According to r2SCAN+U, CaO2V (space group R-3m, no. 166) has a maximum atomic magnetic moment μ_max of 2.20 μB, a μ_0M_s of 0.00 T and an energetic preference for ferromagnetism over the lowest-lying alternative ordering of -129 meV per magnetic atom.

At the RPBE against the same structure relaxed again level, O9Sr4Ta2 (space group P-3c1, no. 165) (compare: structure) shows an E − E_ref (RPBE, ref: lower-energy structure in the trial report) of 14 meV atom⁻¹.

According to r²SCAN, β-digallium triselenide (remark: without LO-TO splitting) has a top zone-centre optical mode of 284 1/cm.

At the r²SCAN level, an Al2Hf3Pd3(010) slab (space group C2/m, no. 12) shows an electron work function of 4.38 eV.

At the r2SCAN+rVV10 level, the (0001) surface of paraguanajuatite (bismuth(III) selenide) shows a surface energy γ of 0.15 J m⁻².

At the HSE06 with spin-orbit coupling where it matters, averaged at 300 K, over all directions level, AgAs2In3Te2 (space group P-4m2, no. 115) shows a direction-averaged hole mass from HSE06 of 0.38 m0.

According to r2SCAN+rVV10, a N9PS(010) slab (space group P21/c, no. 14) has a surface energy γ of 0.10 J m⁻².

According to r²SCAN, a N5O2Zr5(001) slab (space group C2/m, no. 12) has a surface energy γ of 1.46 J m⁻².

At the r2SCAN+rVV10 level, Ag2Cd2Se5Sn (space group C2/m, no. 12) shows an E_f of -0.42 eV/atom.

According to r²SCAN, NbO6RuSr2 (space group P21/c, no. 14) has a computed energy band gap of 0.06 eV.

At the PBEsol, at the ground state's structure level, BaGd2PtO5 (space group P4/mbm) shows an estimated energy of the trivalent cerium 5d state below the bottom of the conduction band of 0.31 eV.

At the GGA-PBEsol level, C16Nb8Ti7Y (space group P-1, no. 2) shows a theoretical density of 6.55 g/cm³, an E_compound − E_competing phases of 40 meV atom⁻¹ and a N(EF) of 0.31 per eV per atom.

At the r2SCAN+rVV10 level, N3Pr2U (space group C2/m, no. 12) shows a theoretical density of 9.59 g/cm³, an E_compound − E_competing phases of -11 meV atom⁻¹ and a N(EF) of 0.37 per eV per atom.

At the r²SCAN level, Pd6Si4Y (space group P-6m2, no. 187) shows a magnetization M of 0.00 μ_B/atom.

According to r2SCAN+rVV10, Nd5Te7 (space group C2/m) has a compression modulus of 52 GPa.

At the HSE level, B2BaO7Sb2 (space group R32, no. 155) shows a computed energy band gap of 3.53 eV.

According to r2SCAN+rVV10, HoSbTe3 (space group R-3m) has a theoretical density of 6.62 g/cm³ and an E_compound − E_competing phases of 45 meV atom⁻¹.

According to r2SCAN+rVV10, an O2Rb2Sn(011) slab (space group P-1, no. 2) has a surface energy γ of 0.21 J m⁻².

At the derived from a search for surface states (r2SCAN) level, ordered Sn0.75Ge0.25O2 (space group Immm, no. 71) (remark: may differ on a face or cut of like energy) shows a bulk bandgap retention at the surface with a semilocal functional of 80 %.

At the r2SCAN+rVV10 level, HgTl2 (space group I4/mmm) shows an E_f of 0.00 eV/atom.

According to r2SCAN+rVV10, BWO (space group Aea2, no. 41) has a theoretical density of 9.44 g/cm³, an E_compound − E_competing phases of -49 meV atom⁻¹ and an E_coh of 5.27 eV/atom. When Bi2WO6 (Pca21) is measured, the density is 9.5 g/cm³.

At the r2SCAN+rVV10, against HSE06's band edges level, Rh on C's site in rhombohedral C60 polymer (C) (space group R-3m) shows a donor energy level below the bottom of the conduction band of 0.65 eV, an ionisation energy of the defect's deepest level with respect to the closer band edge of 0.65 eV, a photon energy ħω_max at the maximum of the defect emission band of 0.59 eV and a classical capture barrier of 1.20 eV.

According to r²SCAN, Rh48W15Y (space group Fmm2, no. 42) has a compression modulus of 302 GPa.

At the derived from a search for surface states (r2SCAN+rVV10) level, ordered CdTe0.25Se0.75 (space group I-42m, no. 121) (remark: may differ on a face or cut of like energy) shows a bulk bandgap retention at the surface with a semilocal functional of 97 %.

According to HSE, B2O6SnZn (space group R-3, no. 148) has an electron Fermi-surface complexity factor calculated with the HSE06 hybrid functional of 1, a minimum eigenvalue of the electron effective mass tensor at the HSE06 level of 0.46 m0, a largest principal electron effective mass (HSE06) of 0.94 m0, an assured Fermi surface complexity factor for electrons from HSE06 of 1, an assured DOS mass md* for electrons from HSE06 of 0.57 m0 and a minimum direct CB1–CB2 splitting near the CBM (HSE06, up to 5 eV) of 3.15 eV.

According to r2SCAN, with faces that a learned potential relaxed and DFT didn't, RuIr2 (space group P-3m1) has a formation energy of a 5 nm nanoparticle from MLIP-relaxed slabs (no DFT relaxation) of 0.340 eV/atom.

According to r²SCAN, CPtTi3 (space group Imma, no. 74) has a theoretical density of 8.21 g/cm³, an E_compound − E_competing phases of -35 meV atom⁻¹, an E_coh of 6.41 eV/atom and a N(EF) of 0.33 per eV per atom.

According to r2SCAN+rVV10, AgGaP2Se6 (space group Pbca, no. 61) has a mean atomic volume of 25.7 Å³ per atom. In the lab, it shows a volume of 25.56 Å³/atom (diffraction).

According to r2SCAN+rVV10, BaTa2O6 (space group P-31m) has a magnetization M of 0.00 μ_B/atom.

At the DFT-LDA level, B4Sc (space group P4/mbm, no. 127) shows a compression modulus of 192 GPa.

At the GGA-PBEsol level, Pt15RuSi8 (space group F-43m, no. 216) shows a magnetization M of 0.00 μ_B/atom.

According to r2SCAN+rVV10, CdSiSb2 (space group I-42d) has a theoretical density of 5.33 g/cm³, an E_compound − E_competing phases of 79 meV atom⁻¹ and an E_coh of 2.90 eV/atom.